[PBEsol] K2ZrO3 in Pnma: volume = 17.6 Å³ per atom [measured: volume = 18.20 Å³/atom (diffraction)]
[HSE06] ordered In0.5Al0.5P0.5Sb0.5 in P3m1: computed smallest direct gap = 0.589 eV